Calculated properties

- WMoS4 [P-6m2], +2% biaxial strain in the (0001) plane: DFT-LDA calculated smallest direct gap 1.339 eV; vs expt.: unstrained WMoS4 (alloy, P63/mmc): smallest direct gap 1.92 eV (80 K, reflectance)
- B20 nickel monosilicide [P2_13, no. 198], -1.5% uniaxial strain parallel to [110]: GGA-PBE calculated band gap 0.00 eV; vs expt.: unstrained NiSi (Pnma): band gap 0 eV (metallic, no gap)